At the DFT-LDA level, TaW7 (P4/mmm) (+2% biaxial strain in the (100) plane, other dimensions held) shows an average DOS within approximately ±0.2 eV of the Fermi level of 0.388 states/eV per atom.
According to r²SCAN, HfGe (Immm) (using the TaGe cell parameters) has an average DOS within approximately ±0.2 eV of the Fermi level of 0.809 states/eV per atom and an average Fermi velocity of 4.179 10⁵ m/s.
At the BEEF-vdW level, AgCu2Sn4 (C2/m) shows an average DOS within approximately ±0.2 eV of the Fermi level of 0.367 states/eV per atom.
In the lab, CoNi3 (alloy, Fm-3m) shows an ordered moment of 1.9 μB (for Co, neutron diffuse scattering). At the OFR2 level, CoNi3 (Pmmn) shows an average DOS within approximately ±0.2 eV of the Fermi level of 1.253 states/eV per atom, a near-E_F spin polarization of -75.37 % and a maximum local spin moment of 1.826 μB.
At the DFT-LDA level, β-ditantalum nitride (under biaxial strain of +1.5% in the (0001) plane, other dimensions fixed) shows an average DOS within approximately ±0.2 eV of the Fermi level of 0.358 states/eV per atom, an E_strain of 12.11 meV atom⁻¹ and an average in-plane stress (tensile positive) of 9.878 GPa.
According to r²SCAN, a sheet of Nb2S3Te (+1.6% uniaxial strain along a shortest lattice vector) has an average DOS within approximately ±0.2 eV of the Fermi level of 0.728 states/eV per atom, an E_strain of 1.970 meV atom⁻¹ and an in-plane uniaxial stress (+ tensile, − compressive) of 1.273 N/m.
According to r²SCAN, CuPt-ordered In2AsSb (remark: doubtful) has an average DOS within approximately ±0.2 eV of the Fermi level of 0.026 states/eV per atom.
At the r²SCAN level, Sc2Ru6C (Fm-3m) shows an average DOS within approximately ±0.2 eV of the Fermi level of 1.287 states/eV per atom.
At the LDA (VWN) level, Cr4BC (I422) (under biaxial strain of +1.6% in the (001) plane, other dimensions fixed) shows an average DOS within approximately ±0.2 eV of the Fermi level of 0.902 states/eV per atom.
At the LAK level, CoIrSi4 (P4/mmm) shows an average DOS within approximately ±0.2 eV of the Fermi level of 0.281 states/eV per atom.
According to r²SCAN, Pt3Pd4Sn (C2/m) has an average DOS within approximately ±0.2 eV of the Fermi level of 0.946 states/eV per atom.
According to r2SCAN+SOC, HfMoWN3 (Imm2) has an average DOS within approximately ±0.2 eV of the Fermi level of 0.497 states/eV per atom.
At the HISS level, PuAl3 (Pm-3m) (remark: not the ground state) shows an average DOS within approximately ±0.2 eV of the Fermi level of 0.857 states/eV per atom, a near-E_F spin polarization of 61.02 % and a maximum local spin moment of 4.622 μB.
At the r2SCAN+SOC level, Ta3VMoC5 (Cm) shows an average DOS within approximately ±0.2 eV of the Fermi level of 0.367 states/eV per atom.
According to r²SCAN, Ru2PtAl3 (P4/mmm) has an average DOS within approximately ±0.2 eV of the Fermi level of 0.426 states/eV per atom.
According to DFT-LDA, BaSrAu3Al4As (Pmm2) has an average DOS within approximately ±0.2 eV of the Fermi level of 0.485 states/eV per atom.